DFT results

- ringwoodite (Mg2SiO4), uniaxial strain ∥ [111]: +1.5%: PET-MAD-S 1.6 (machine-learned potential) volume 9 Å³/atom [measured: unstrained Mg2SiO4 (Fd-3m): volume 9.36 Å³/atom (diffraction)]
- CdTiO3 (R3c): r2SCAN meta-GGA volume 11 Å³/atom [measured: CdTiO3 (Pna21): volume 11.03 Å³/atom (diffraction)]
- tetragonal Rb2WOCl5 (I4mm, No. 107), uniaxial strain ∥ [001]: -0.75%: r2SCAN meta-GGA volume 27 Å³/atom
- rhombohedral YTiN2 (R-3m, No. 166): DFT-LDA volume 11 Å³/atom
- rhombohedral Bi2ScAlO6 (R3, No. 146): GGA-PBEsol volume 12 Å³/atom
- monoclinic Ag2GeSeTe (P2_1/m, No. 11): r2SCAN meta-GGA volume 24 Å³/atom
- monoclinic Cs2SrMg2S4 (C2/m, No. 12), +0.8% (001) biaxial strain: HSE06 hybrid DFT volume 30 Å³/atom
- tetragonal Sc3Pd2Ni (P4/mmm, No. 123): GGA-PBEsol volume 17 Å³/atom
- rhombohedral TaPd3 (R-3m, No. 166): SevenNet-0 (machine-learned potential) volume 16 Å³/atom [measured: TaPd3 (I4/mmm): volume 15.01 Å³/atom (diffraction)]
- orthorhombic ordered Cs0.5K0.5CuCdS2 (Cmm2, No. 35): GGA-PBEsol volume 25 Å³/atom
- rhombohedral Sn2CSi (R3m, No. 160): HSE06 hybrid DFT volume 19 Å³/atom
- HfSiC2 (P63mc): GGA-PBEsol volume 13 Å³/atom
- tetragonal ordered Sn0.125Ge0.25Si0.625 (P-42m, No. 111), uniaxial strain ∥ [001]: +1%: r2SCAN meta-GGA volume 22 Å³/atom
- monoclinic ordered In0.5Ga0.5At3 (C2, No. 5): DFT-LDA volume 39 Å³/atom
- triclinic RuSn4P4 (P1, No. 1): HSE06 hybrid DFT volume 22 Å³/atom
- orthorhombic In2Al2N3As (Cmm2, No. 35), 3 GPa: DFT-LDA volume 15 Å³/atom
- tetragonal MgSnP2 (I-42d, No. 122): optB88-vdW volume 26 Å³/atom
- monoclinic PBiO5 (C2/c, No. 15): TM volume 14 Å³/atom
- monoclinic ordered LaYP0.5Sb0.5Bi (P2/m, No. 10), +1.2% (100) biaxial strain: GGA-PBEsol volume 30 Å³/atom
- cubic AgCuSb (F-43m, No. 216): PET-OMAD-S (machine-learned potential) volume 19 Å³/atom
- Ti4C3 (I4/mmm): MACE-MPA-0 (machine-learned potential) volume 11 Å³/atom
- MnAlSi (Pnma): HSE06 hybrid DFT volume 12 Å³/atom
- Ca2CuO3 (Immm): HSE06 hybrid DFT volume 12 Å³/atom [measured: volume 12.56 Å³/atom (diffraction)]
- trigonal ordered Ba0.5Ca0.5Si2 (P-3m1, No. 164): DFT-LDA volume 22 Å³/atom
- rhombohedral TaWMoAs3 (R3, No. 146): GGA-PBEsol volume 16 Å³/atom
- cubic BaNbO3: HSE06 hybrid DFT volume 14 Å³/atom [measured: volume 13.18 Å³/atom (diffraction)]
- Ti4O (Pm-3m): HSE06 hybrid DFT volume 14 Å³/atom
- rhombohedral Sr3Be3SbAs2H3 (R3, No. 146): PET-OMAD-S (machine-learned potential) volume 17 Å³/atom
- δ-AuSn (P63/mmc), -0.5% uniaxial strain along [11-20]: PET-OMat-S (machine-learned potential) volume 24 Å³/atom [measured: unstrained AuSn (P63/mmc): volume 22.35 Å³/atom (diffraction)]
- NiPdAg2O4 (P2/m), +1% biaxial strain in the (001) plane: PBE0 volume 13 Å³/atom
- orthorhombic ordered Zn0.5Cd0.25Hg0.25S0.75Se0.25 (Amm2, No. 38), +0.75% (100) biaxial strain: ωB97X volume 24 Å³/atom
- tetragonal In2N (I4_1/amd, No. 141): r2SCAN meta-GGA volume 18 Å³/atom